[r2SCAN meta-GGA] ordered Pb2CdSe1.5S1.5 (space group Pmmm), 1 + 1 superlattice: volume per atom = 26.0 Å³/atom
[r2SCAN meta-GGA] HfRh2As2 (space group P-3m1): volume per atom = 17.1 Å³/atom
[r2SCAN meta-GGA] Ti2CrWMn2 (space group P4mm), 1 + 1 superlattice: volume per atom = 13.3 Å³/atom
[DFT (PBEsol)] Rb2Al2BiAsH2 (space group Pm), 3 + 3 superlattice: volume per atom = 25.5 Å³/atom
[DFT (PBEsol)] Ag6InSn (space group Cmme), 2 + 2 superlattice: volume per atom = 18.0 Å³/atom
[DFT (PBEsol)] RbScSeS (space group Pm), 1 + 1 superlattice: volume per atom = 25.1 Å³/atom
[DFT (PBEsol)] Pb3SnSeSTe2 (space group Pm), 2 + 2 superlattice: volume per atom = 29.6 Å³/atom
[HSE06 hybrid DFT] Ni2Sn2Al (space group P-3m1): volume per atom = 16.4 Å³/atom
[DFT (PBEsol)] cubic antiperovskite Ca3GeO (space group Pm-3m): volume per atom = 20.4 Å³/atom; vs experiment: volume = 21.14 Å³/atom (diffraction)
[SevenNet-l3i5 (machine-learned potential)] ordered KSn0.5Ge0.5As0.5Sb0.25P0.25 (space group Cm), 1 + 1 superlattice: volume per atom = 31.4 Å³/atom
[PET-OMat-S (machine-learned potential)] NbRu2Ti (space group P4/mmm): volume per atom = 15.4 Å³/atom
[DFT (PBEsol)] Pb3SnSe2S2 (space group Pmm2), 2 + 2 superlattice: volume per atom = 26.6 Å³/atom
[PET-MAD-S 1.6 (machine-learned potential)] HfZrTiRuN4 (space group P2/m), 1 + 1 superlattice: volume per atom = 10.7 Å³/atom
[HSE06 hybrid DFT] NdCd (space group Pm-3m) (remark: doubtful: the run may have ended in a false, metastable or unconverged electronic or spin state): volume per atom = 32.2 Å³/atom
[MEAM (force field)] Mn2FeCo (space group Amm2), 1 + 1 superlattice: volume per atom = 11.9 Å³/atom
[r2SCAN meta-GGA] TaNbV2Cr2 (space group P-4m2), 2 + 2 superlattice: volume per atom = 14.3 Å³/atom
[DFT (PBEsol)] CdTiAlGa (space group Pmmm), 3 + 3 superlattice: volume per atom = 16.4 Å³/atom
[DFT (PBEsol)] rock-salt ScN (space group Fm-3m): volume per atom = 11.2 Å³/atom; vs experiment: volume = 11.46 Å³/atom (diffraction)
[optPBE-vdW] AuAlZn (space group P4/nmm), 3 + 3 superlattice: volume per atom = 19.0 Å³/atom
[HSE06 hybrid DFT] Mg2LiY (space group P4/mmm), 1 + 1 superlattice: volume per atom = 24.4 Å³/atom
[DFT (PBEsol)] MoWRhCo (space group Pmmm), 2 + 2 superlattice: volume per atom = 13.5 Å³/atom
[PET-OMAD-S (machine-learned potential)] LaPtCuZn2 (space group P4/nmm) (remark: doubtful: it relaxed to a cell whose proportions differ from the given one's by over 8%): volume per atom = 18.3 Å³/atom
[rev-vdW-DF2] WNbSe2S2 (space group P-6m2), 2 + 2 superlattice: volume per atom = 19.8 Å³/atom
[SevenNet-0 (machine-learned potential)] Bi2TaVO8 (space group I-4m2), 1 + 1 superlattice: volume per atom = 15.5 Å³/atom